SnSiO4 (P21) (+3% biaxial strain in the (001) plane) was studied in MACE-MPA-0+D3(BJ) (machine-learned potential), where its volume per atom equals 18 Å³ per atom. Within PBE+D3(BJ), Cl2H2K2Sr (P4/mmm, No. 123) (4 GPa) is found to have a softest optical mode frequency at q = 0 (negative if unstable) of -430.0 cm^-1. In2GaAlN4 (Cm) was studied in r2SCAN+D3(BJ), where its reciprocal of the direction-averaged inverse hole effective mass equals 0.325 m_0. Br3Cl3Cs2Sn2 (P4mm, No. 99) (-0.8% uniaxial strain parallel to [100]) was studied in SevenNet-l3i5 (machine-learned potential), where its strain energy Es equals 0.323 meV per atom and its uniaxial stress (+ tensile, − compressive) equals -0.342 GPa. Within PBE0@PBE, hexagonal SeZn ((0001) in-plane biaxial strain of -1.5%) is found to have a theoretical minimum direct energy gap of 2.956 eV. Measurements on unstrained SeZn (wurtzite, P63mc) find a band gap of 2.8 eV (0 K, direct). Within SCAN, TiZn8Zr3 (R3m, No. 160) is found to have a theoretical band gap of 0.0 eV. FeO6Sr2Ta (P4/mmm, No. 123) (+1.5% uniaxial strain parallel to [100]) was studied in r2SCAN meta-GGA, where its volume per atom equals 13 Å³ per atom. When unstrained FeO6Sr2Ta (P21/c) is measured, the volume is 12.57 Å³/atom (diffraction). InN3Sc2 (Immm, No. 71) was studied in PET-MAD-S 1.6 (machine-learned potential), where its bulk elastic modulus equals 194 GPa.